DFT results

According to HSE06, Zr2Ir3CuSi4 [P-4m2] (remark: without LO-TO splitting) has an ω_max(Γ) of 469 1/cm.
According to PET-OMAD-S (machine-learned potential), SnAg2ZnS4 [I222] (remark: doubtful: it relaxed to a cell whose proportions differ from the given one's by over 8%; without LO-TO splitting) has an ω_max(Γ) of 362 1/cm.
According to HSE06, ZnPt2 [Fd-3m] (remark: without LO-TO splitting) has an ω_max(Γ) of 277 1/cm.
According to PBEsol, GaPdW4S8 [F-43m] (remark: without LO-TO splitting) has an ω_max(Γ) of 601 1/cm.
At the PBEsol level, NbGaO4 [Pnc2] (remark: without LO-TO splitting) shows an ω_max(Γ) of 836 1/cm.
At the PBEsol level, Ni3AgSn2Sb [Cm] (remark: without LO-TO splitting) shows an ω_max(Γ) of 256 1/cm.
At the PET-OMat-S (machine-learned potential) level, Ti2VSiC4 [P3m1] (remark: without LO-TO splitting) shows an ω_max(Γ) of 764 1/cm.
At the r2SCAN level, W6Zr7O30 [P3] (remark: without LO-TO splitting) shows an ω_max(Γ) of 969 1/cm.
At the BEEF-vdW level, RuNbN [P4/nmm] (remark: without LO-TO splitting) shows an ω_max(Γ) of 543 1/cm.
According to r2SCAN, IrCo3TaNb [R3m] (remark: doubtful; without LO-TO splitting) has an ω_max(Γ) of 353 1/cm.
When BaSi2 (orthorhombic, Pnma) is measured, the highest zone-centre phonon is 486 cm⁻¹ (film, Raman microscopy). At the r2SCAN level, SrSi2-type BaSi2 (remark: without LO-TO splitting) shows an ω_max(Γ) of 351 1/cm.
At the PBEsol level, Al3AgIn4 [P4/mmm] (remark: without LO-TO splitting) shows an ω_max(Γ) of 212 1/cm.